{"formula": "CdZnO2", "sg": "No. 33", "xc": "HSE06", "computed largest energy gap near the Fermi level [eV]": 1.621, "computed ε(lowest unoccupied) − ε(highest occupied) [eV]": 1.621}
{"formula": "Fe4TiSi3", "sg": "P4/mmm", "case": "Ge substituting for Si (site 3 of 3), 1 in 12", "xc": "HSE06", "computed largest energy gap near the Fermi level [eV]": 1.068, "computed ε(lowest unoccupied) − ε(highest occupied) [eV]": 1.068}
{"formula": "HCrO2", "sg": "No. 9", "case": "neutral interstitial oxygen, cell size N_atoms = 32", "xc": "HSE06", "computed largest energy gap near the Fermi level [eV]": 4.048, "computed ε(lowest unoccupied) − ε(highest occupied) [eV]": 4.048, "net spin magnetisation per cell [μB]": 0.000, "largest local spin magnetic moment μ_spin [μB]": 2.600, "lab value": "HCrO2 (phase not stated): optical gap = 3.0 eV (n-type inner layer of passive film on Cr, pH 8.5 buffer, photocurrent spectroscopy)"}
{"formula": "Ba2BiNbO6", "sg": "No. 148", "case": "neutral barium monovacancy, cell size N_atoms = 30", "xc": "HSE06", "computed largest energy gap near the Fermi level [eV]": 1.767, "computed ε(lowest unoccupied) − ε(highest occupied) [eV]": 1.767, "lab value": "Ba2BiNbO6 (double perovskite, R-3): band gap = 2.8 eV (film, 300 K, UV-vis-NIR absorption)"}
{"formula": "AgRhF4", "sg": "Cmmm", "case": "Pd substituting for Rh, 25% Pd", "xc": "rVV10", "remark": "doubtful: the moment doesn't fit the electron count, so bands are partly filled on this k-mesh", "computed largest energy gap near the Fermi level [eV]": 0.207, "computed ε(lowest unoccupied) − ε(highest occupied) [eV]": 0.000}
{"formula": "PbSnS2", "sg": "No. 160", "case": "germanium replacing tin, sublattice concentration 1/7", "xc": "M05-2X", "computed largest energy gap near the Fermi level [eV]": 2.830, "computed ε(lowest unoccupied) − ε(highest occupied) [eV]": 2.830, "lab value": "undoped PbSnS2 (Pnma): optical gap = 1.05 eV"}
{"formula": "Be2SSe", "sg": "No. 115", "case": "phosphorus replacing sulfur, sublattice concentration 1/16", "xc": "PBEsol", "remark": "doubtful: the moment doesn't fit the electron count, so bands are partly filled on this k-mesh", "computed largest energy gap near the Fermi level [eV]": 1.996, "computed ε(lowest unoccupied) − ε(highest occupied) [eV]": 0.000}
{"formula": "CaScCuS2Te", "sg": "Cmcm", "case": "neutral Cu interstitial, 36-atom cell", "xc": "r2SCAN", "computed largest energy gap near the Fermi level [eV]": 0.399, "computed ε(lowest unoccupied) − ε(highest occupied) [eV]": 0.000}
{"formula": "Li4Sr3Si2N6", "sg": "C2/m", "xc": "PBEsol+D3(BJ)", "computed largest energy gap near the Fermi level [eV]": 2.041, "computed ε(lowest unoccupied) − ε(highest occupied) [eV]": 2.041}
{"formula": "PbCd5S2Se4", "sg": "No. 8", "case": "neutral cadmium monovacancy (site 5 of 5), cell size N_atoms = 36", "xc": "DD-r²SCANH", "computed largest energy gap near the Fermi level [eV]": 0.981, "computed ε(lowest unoccupied) − ε(highest occupied) [eV]": 0.935}
{"formula": "Sc2Al3N5", "sg": "No. 44", "case": "phosphorus replacing nitrogen (next to 4 Al), sublattice concentration 1/25", "xc": "EV93", "computed largest energy gap near the Fermi level [eV]": 2.332, "computed ε(lowest unoccupied) − ε(highest occupied) [eV]": 2.332}
{"formula": "chalcopyrite CuGaTe2", "sg": "I-42d", "case": "Ag substituting for Cu, 1 in 10", "xc": "TASK", "computed largest energy gap near the Fermi level [eV]": 1.064, "computed ε(lowest unoccupied) − ε(highest occupied) [eV]": 1.064, "lab value": "undoped CuGaTe2 (chalcopyrite, I-42d): band gap = 1.23 eV"}